Simulation summary

V2Si5C7 (R3m) was studied in PET-OMat-S (machine-learned potential) (remark: without LO-TO splitting), where its highest phonon wavenumber at q = 0 (without LO–TO splitting) equals 850 cm^-1.
Sn2Ru (P4/mmm) was studied in GGA-PBEsol, where its Debye temperature ΘD from the average sound velocity equals 284.8 K.
Within HSE06@PBE, SnGeSe2 (Pm) (-1.5% uniaxial strain along [010]) is found to have a theoretical VBM–CBM gap of 1.0 eV.
Within PET-OMat-S (machine-learned potential), Ni7Nb (Fm-3m) (remark: without LO-TO splitting) is found to have a highest phonon wavenumber at q = 0 (without LO–TO splitting) of 276 cm^-1.
C12H12Se4 (C2/m) (under an applied pressure of 4.5 GPa) was studied in r²SCAN+D3(BJ), where its volume per atom equals 10 Å³/atom.
Within HSE, Li2SrNb2O7 (I4/mmm) (-0.5% biaxial strain in the (001) plane) is found to have a theoretical VBM–CBM gap of 3.0 eV.
InPbAsSe (R3m) was studied in SevenNet-0 (machine-learned potential), where its volume per atom equals 34 Å³/atom.
NiSr2O3F (P4/nmm) was studied in LDA, where its net magnetization equals 0.1 μ_B/atom.
VMnInF6 (P312) (under uniaxial strain of -2.4% in the [11-20] direction) was studied in rMS-RPBEl, where its net magnetization equals 0.8 μ_B/atom.
Within GGA-PBEsol, Pd4Ag2AlZn (P4/mmm) is found to have a formation energy per atom of -0.5 eV/atom.
CaPb2 (R-3m) was studied in MN15-L, where its electronic density of states near the Fermi level (within about 0.2 eV) equals 0.251 states/eV per atom and its average electron speed at the Fermi level equals 5.164 10⁵ m/s.
Within r²SCAN, Ag8Bi2Sb (C2/m) is found to have a volume per atom of 22 Å³/atom.
ZnC2N2S2 (C2/c) was studied in r²SCAN, where its electron effective mass m* equals 1.08 mₑ.
Within HSE06+D3, C10H4N2S2 (P-1) is found to have a theoretical VBM–CBM gap of 2.7 eV.
Sn2PdCa (Pnma) was studied in PET-OMAD-S (machine-learned potential), where its wavenumber of the lowest-lying optical phonon at the Brillouin zone centre (negative if imaginary) equals 46.40 cm^-1.
GaYO3 (Pm-3m) was studied in GGA-PBEsol, where its formation energy per atom equals -2.6 eV/atom.
Within rVV10, C28H20N2O2S2 (P21/c) is found to have a volume per atom of 10 Å³/atom. As measured, it has a volume of 10.08 Å³/atom (123 K, diffraction).
α-Ga4GeO8 (under uniaxial strain of -1.5% in the [010] direction) was studied in r²SCAN, where its longest O bond length in the first coordination shell equals 2.101 angstrom and its mean transverse normal strain equals 0.487 %.
NbTaZr (P3m1) ((0001) biaxial strain, ε = -1.2%) was studied in WC, where its theoretical VBM–CBM gap equals 0.0 eV.
Within PET-MAD-S 1.6 (machine-learned potential), HgNaTe (C2/m) (remark: doubtful: it relaxed to a cell whose proportions differ from the given one's by over 8%; without LO-TO splitting) is found to have a highest phonon wavenumber at q = 0 (without LO–TO splitting) of 199 cm^-1.
Within LDA, SiSb4Te7 (P-3m1) is found to have a theoretical minimum direct energy gap of 0.189 eV.
HfCdCu2Se2Te2 (Fmm2) was studied in PET-MAD-S 1.6 (machine-learned potential), where its Voigt–Reuss–Hill shear modulus equals 13.65 GPa, its VRH-averaged elastic modulus E equals 37.85 GPa, its polycrystalline Poisson's ratio ν (Hill average) equals 0.387, its isotropic aggregate VP equals 3.402 km s⁻¹, its shear sound speed (polycrystalline) equals 1.461 km s⁻¹ and its Debye temperature ΘD from the average sound velocity equals 163.9 K.
ordered Ga0.25Sc0.75N (C2/m) was studied in GGA-PBEsol, where its harmonic mean of the directional hole effective masses equals 0.460 mₑ.
Within PET-OMat-S (machine-learned potential), PbGa3Co4 (P4/mmm) is found to have an elastic stiffness constant C11 of 174.3 GPa, an elastic stiffness constant C12 of 109.3 GPa, an elastic stiffness constant C13 of 79.52 GPa, an elastic stiffness constant C33 of 173.2 GPa and an elastic stiffness constant C44 of -113.1 GPa.